Simulation summary

formula & symmetry & case & method & result & measured \\
\hline
Ag2 Pb2 Se3 & C2/m & - & r²SCAN+SOC & volume 27.1 Å³ per atom & - \\
CoCuW2P4 & P-3m1 & - & HSE06 & energy of formation -0.34 eV per atom & - \\
Pt1 Ta1 Tl1 & F-43m & - & MS2 & mean electron mass 0.68 electron masses & - \\
CuAl3 & Pm-3n & - & LDA & density of states within about 0.2 eV of the Fermi level 0.391 states/eV per atom & - \\
TaNb2Au6In3 & Cmmm & - & PET-OMAD-S (machine-learned potential) & lowest optical phonon at the zone centre (negative if imaginary) 53.93 cm⁻¹ & - \\
IrNi5 & Cmmm & - & PBEsol & density of states within about 0.2 eV of the Fermi level 1.697 states/eV per atom; spin polarisation near the Fermi level -34.17 %; shear modulus (Hill average) 111.1 GPa; Young's modulus (Hill average) 289.0 GPa; largest spin moment on one atom 0.597 μB; Poisson's ratio (Hill average) 0.301 & - \\
O2 Sr1 & C2/c & - & BLYP+D3(BJ) & volume 15.5 Å³ per atom & O2 Sr1 (I4/mmm): volume = 13.76 Å³/atom (diffraction) \\
Cu4 Ga1 La1 & Cmmm & - & HSE06 & calculated band gap 0.00 eV & - \\
Ag1 In1 Se1 & Cmcm & using the KInSe cell parameters & HISS & calculated band gap 0.00 eV & - \\
NiAs-type NbS & - & under uniaxial strain of -2% in the [1-100] direction & LDA & volume 14.9 Å³ per atom & unstrained NbS (P63/mmc): volume = 15.42 Å³/atom (diffraction) \\
Cd1 Mg1 Se3 Zn1 & P2$_1$ & - & PBEsol & longitudinal speed of sound in a polycrystal 4.040 km/s; transverse speed of sound in a polycrystal 1.939 km/s; elastic Debye temperature 220.7 K & - \\
Ga7AlN5As3 & P3m1 & - & SevenNet-0 (machine-learned potential) & volume 15.8 Å³ per atom & - \\